Computed values

Task: estimate the DFT (r2SCAN) result for a Ti substitutional on Ca (11-fold site) in Ca3SiO (Imma, #74) (8.33% Ti-doped) (remark: doubtful: the moment doesn't fit the electron count, so bands are partly filled on this k-mesh).
Answer: M_tot per cell 1.778 Bohr magnetons and max. atomic spin moment ms 1.083 Bohr magnetons

Task: estimate the DFT (r2SCAN) result for neutral interstitial Co in Al2Co (P4/mmm, #123) (periodic cell with 24 atoms).
Answer: DOS within ~0.4 eV of EF 0.400 states/eV per atom

Q: What does SCAN+rVV10 give for an isolated sheet of ZrBrCl?
A: The calculated width of the largest electronic gap close to EF is 1.146 eV and the calculated gap between the highest occupied and lowest unoccupied levels is 1.146 eV.

Task: estimate the HISS result for the (110) facet of SnPb3Se4 (P4/mmm, #123) (d_slab = 6.1 Å).
Answer: calculated minimum direct band gap 1.861 eV

Task: estimate the DFT-LDA result for a film with its surfaces parallel to the (100) planes of Al2Ni (thickness ≈ 8 Å, indexed as {100} in the underlying tetragonal cell, In substituted for the outermost Al).
Answer: electron work function 4.62 eV

Q: What does DFT (PBEsol) give for an As substitutional on P in NiPt5P (P4/mmm, #123) (substitution level 1/4) (remark: doubtful)?
A: The volume change per atom is 1.259 %.

Task: estimate the SCAN result for the (100) facet of CdMgS2 (Pna21, #33) (d_slab = 3.5 Å).
Answer: electron affinity χ 3.10 eV

Task: estimate the vdW-DF2 result for the (010) facet of Si3Ge2Sn (Cm, #8) (4.0 Å thick hydrogen-passivated film) (remark: doubtful: it includes the strain energy of another functional's geometry).
Answer: E_surf with the bulk solid and H2 molecules as reference states 0.236 J m-2

Q: What does PET-OMAD-S (machine-learned potential) give for Ga3YLa2N6 (C2, #5)?
A: The bulk modulus K is 134 GPa.

Task: estimate the DFT (r2SCAN) result for Sn5TeSe5 (P-1).
Answer: DOS within ~0.4 eV of EF 0.397 states/eV per atom

Q: What does hybrid DFT (HSE06) give for a Si substitutional on As in CuAsSe (Pnma, #62) (substitution level 1/8) (remark: doubtful: it includes the strain energy of another functional's geometry)?
A: The ΔE_sub is 0.20 eV.

Task: estimate the DFT-LDA result for P substituting for Sn (next to 2 Ge, 1 Si and 1 Sn) in Sn3Ge3Si2 (Pm) (1 in 12).
Answer: DOS within ~0.4 eV of EF 0.156 states/eV per atom

Task: estimate the r2SCAN+rVV10 result for Al substituting for Ti (site 2 of 2) in ZnPbTi4N2 (P-6m2) (1 in 16).
Answer: unit-cell parameter a 3.085 Å, cell length c 13.48 Å, ⟨d⟩ from the doped site to its 3 NNs 1.976 Å and volume change per atom -0.009 %

Q: What does DFT (r2SCAN) give for a Rh substitutional on Ir in AlIrF6 (R-3, #148) (substitution level 1/4)?
A: The ΔE_sub is -1.10 eV.

Task: estimate the OFR2 result for an I substitutional on Te in BiY2Te (R-3m, #166) (substitution level 1/7).
Answer: DOS within ~0.4 eV of EF 0.478 states/eV per atom

Task: estimate the hybrid DFT (HSE06) result for the (100) facet of Cr7V (I4/mmm, #139) (d_slab = 4.0 Å) (remark: doubtful: it includes the strain energy of another functional's geometry).
Answer: surface formation energy 3.61 J m-2

Q: What does hybrid DFT (HSE06) give for the (010) surface of Cd5Se3Te2 (R3m) (8.8 Å film)?
A: The calculated minimum direct band gap is 2.120 eV.
Experimentally, CdSe0.6Te0.4 (hexagonal, P63mc) has a band gap of 1.55 eV (film, optical absorption).

Task: estimate the hybrid DFT (HSE06) result for La4Te2SeS (P2/m, #10).
Answer: bulk modulus K 67 GPa

Q: What does MS-PBEl give for the (11-20) facet of GeSi6C (R3m, #160) (d_slab = 3.7 Å)?
A: The ionization energy is 5.04 eV.

Task: estimate the DFT (r2SCAN) result for Mn8Ge (I4/mmm).
Answer: DOS within ~0.4 eV of EF 1.104 states/eV per atom

Task: estimate the PET-MAD-S 1.6 (machine-learned potential) result for a neutral Te-site vacancy in SnGe5Se5Te (P3m1, #156) (48-atom supercell, referenced to the pure elements) (remark: doubtful: it relaxed to a cell whose proportions differ from the given one's by over 8%).
Answer: E_f 1.87 eV

Q: What does hybrid DFT (HSE06) give for In2S2Se (C2/c, #15)?
A: The average volume per atom is 23.2 Å³ per atom.

Q: What does DFT (PBEsol) give for PuLaBr6 (P-3, #147)?
A: The average volume per atom is 29.2 Å³ per atom.

Q: What does HSEsol give for Ca2N2I (C2/c, #15)?
A: The calculated E_gap is 0.00 eV.

Q: What does hybrid DFT (HSE06) give for Ca3Ta3WN7Cl (R3m) (far pair)?
A: The DOS within ~0.4 eV of EF is 0.193 states/eV per atom.

Q: What does hybrid DFT (HSE06) give for a Si substitutional on As (site 2 of 2) in a sheet of As2O3 (substitution level 1/8)?
A: The unit-cell parameter a is 4.695 Å, the unit-cell parameter b is 8.303 Å, the vertical height h between the lowest and highest atoms is 2.091 Å, the ⟨d⟩ from the doped site to its 3 NNs is 1.641 Å and the areal strain based on area per atom is 0.893 %.

Task: estimate the DFT (r2SCAN) result for a S substitutional on N (site 4 of 5) in V2Nb4CN5 (P3m1, #156) (substitution level 1/20).
Answer: DOS within ~0.4 eV of EF 0.350 states/eV per atom

Q: What does DFT (PBEsol) give for the (100) facet of NbZrNO3 (P21, #4) (d_slab = 14.9 Å) (remark: doubtful: the cell isn't fully relaxed)?
A: The ionization energy is 6.98 eV.

Q: What does DFT (PBEsol) give for B substituting for C in Ti4SiC2S (P-6m2) (1 in 8)?
A: The DOS within ~0.4 eV of EF is 0.334 states/eV per atom.

Task: estimate the r2SCAN+D3(BJ) result for the (11-20) facet of Zn2HgS2Se (R3m, #160) (d_slab = 5.9 Å).
Answer: calculated E_gap 2.13 eV

Q: What does mBEEF give for TiAgLiK2S4 (P1, #1) (remark: doubtful: it includes the strain energy of another functional's geometry)?
A: The ΔHf is -1.23 eV atom⁻¹.

Task: estimate the DFT (r2SCAN) result for TiNi5 (F-43m).
Answer: mass per unit volume 8.281 g/cm³, average nearest-neighbour interatomic distance 2.420 Å, unit-cell parameter a 6.493 Å and average distance from Ni to its 6 nearest neighbors 2.375 Å